Calculated properties

crystal & space group & system & theory & result & experiment \\
\hline
SrB2S4 & R-3 & +2% biaxial strain parallel to (0001) & HSE06 & cell length a 8.838 Å; c 21.88 Å; density ρ 2.398 g cm⁻³; average nearest-neighbor distance 1.990 Å; shortest B–neighbor distance in the first coordination shell 1.793 Å; d_max from B to its first coordination shell 1.813 Å & unstrained SrB2S4 (R-3): a = 8.605, c = 21.542 Å (diffraction) \\
Cs2Pt4SeS5 & Cm & - & r²SCANh & calculated band gap E_g 2.02 eV & - \\